Calculated properties

MgHg3Zn2Te6 in P3m1, neutral mercury self-interstitial, 36 atoms per supercell, pure elements as reference / PET-MAD-S 1.6+D3(BJ) (machine-learned potential) / E_f 1.64 eV
FePt4Pd4 (100) in I4/mmm, 8.2 Å thick layer / r²SCAN / theoretical Eg 0.00 eV
SrPdAuSi2 (100) in I-4m2, 4.3 Å thick layer / r²SCAN (remark: doubtful) / density of electronic states g(E) within roughly 0.2 eV on either side of the Fermi level 0.481 states/eV per atom
MgZr3Rh4 in R-3m / PBEsol / ΔHf -0.76 eV atom⁻¹
LaPtGa2Al4 in P4/mmm / rMS-RPBEl / theoretical Eg 0.00 eV
Pt2GeSi in Pmc21 / r2SCAN+SOC / density of electronic states g(E) within roughly 0.4 eV on either side of the Fermi level 0.250 states/eV per atom
Sc3RhAl3Sn2 in P-62m / PBEsol / C44 80.36 GPa / Poisson's ratio from the Hill-averaged bulk and shear moduli 0.234 / polycrystalline longitudinal elastic wave velocity vl 5.742 km s⁻¹ / transverse acoustic velocity vT in polycrystalline form 3.383 km s⁻¹ / ΘD (elastic) 417.9 K
Sc2TiZnN in P4/mmm / r2SCAN+rVV10 / density of electronic states g(E) within roughly 0.4 eV on either side of the Fermi level 0.491 states/eV per atom
Cd2Zn5S7 in R3m, phosphorus at the sulfur position (site 5 of 7), 1 in every 21 substituted / PBEsol / substitution energy 2.45 eV
Y2MnPt3Si4 in P-4m2, neutral Si-on-Pt antisite (4-fold site), 30-atom cell / WC / density of electronic states g(E) within roughly 0.4 eV on either side of the Fermi level 0.453 states/eV per atom / spin polarisation in the vicinity of the Fermi level -13.94 % / total spin moment per cell 8.941 μB / largest atomic spin magnetic moment 2.824 μB
RuNi2Pt2Pd in I-4m2 / PBEsol / total magnetic moment per atom 0.08 μ_B/atom
Zr2Ga in P63/mmc / GAM (remark: doubtful: it includes the strain energy of another functional's geometry) / ΔHf -0.50 eV atom⁻¹; vs measured: Zr2Ga (I4/mcm): formation enthalpy = -160.2 kJ/mol (powder, high-temperature direct synthesis calorimetry)